Task: estimate the LDA result for AgCu3 (space group Cmmm, No. 65).
Answer: volume 12 Å3/atom

Q: What does LDA give for BeCdSe2 (space group Pmc21)?
A: The calculated min. direct gap is 1.316 eV.

Q: What does PBEsol+DMFT give for Ni2Pt (space group Cmcm, No. 63)?
A: The largest lasting magnetic moment of any d shell in the paramagnetic regime is 0.335 μB, the largest instantaneous d-shell magnetic moment is 1.064 μB and the mass enhancement m*/m is 1.901.

Q: What does r2SCAN give for Ti2V4CN5 (space group P3m1) (on the lattice of Ti2W4CN5)?
A: The magnetic moment is 0.2 μB/atom.

Task: estimate the optB88-vdW result for Nb4NiPd3Ta4 (space group I4mm, No. 107) (under 1.5 GPa pressure).
Answer: calculated energy band gap 0.0 eV

Q: What does HSE06 give for AsBi2Ca4Mg2Sb (space group Cm, No. 8)?
A: The calculated min. direct gap is 1.311 eV.

Task: estimate the PET-MAD-S 1.6 (machine-learned potential) result for CdSSeZn (space group P-6m2, No. 187) (remark: without LO-TO splitting).
Answer: ω_max(Γ) 266 1/cm

Q: What does MACE-MPA-0 (machine-learned potential) give for AgCaSbSr (space group F-43m, No. 216)?
A: The bulk modulus B is 33 GPa.

Q: What does HISS+SOC give for rock-salt GaTe (space group Fm-3m, No. 225) (uniaxial [111] strain of -1%)?
A: The volume is 25 Å3/atom.
Experimentally, unstrained GaTe (C2/m) has a volume of 29.94 Å³/atom (diffraction).

Q: What does r2SCAN give for Cs3RbBr3I (space group Amm2)?
A: The theoretical density is 3.569 g/cm3, the average distance from each atom to its closest neighbor is 3.598 Å, the cell length a is 5.175 Å, the b lattice parameter is 14.74 Å, the c lattice constant is 10.38 Å and the avg. distance from Rb to its 6 NNs is 3.600 Å.

Q: What does PET-OMat-S (machine-learned potential) give for Ga5PtSc3 (space group P-62m, No. 189)?
A: The volume is 18 Å3/atom.

Task: estimate the HISS result for Mg2Sc6N (space group Fm-3m) (remark: without LO-TO splitting).
Answer: ω_max(Γ) 388 1/cm